Calculated properties

Compound & Symmetry & Case & Theory & Result & expt. \\
\hline
UCuP$_{2}$ & I4/mmm & +1.5% biaxial strain in the (001) plane & PBEsol & lattice parameter a 3.778 angstrom; unit cell dimension c 17.83 angstrom; ρ$_{calc}$ 9.486 g/cc; mean nearest-neighbour distance 2.548 angstrom; shortest Cu nearest-neighbour distance 2.398 angstrom; longest Cu–neighbour distance in the first coordination sphere 2.672 angstrom & unstrained UCuP2 (I4/mmm): a = 3.803 Å (tabulated in-plane U-U distance); unstrained UCuP2 (tetragonal): density 9.01 g/cm³ \\
Cd3ZnSSe3 & P3m1 & +0.75% uniaxial strain along [1-100] & PBEsol & mean atomic volume 25.9 Å3/atom & - \\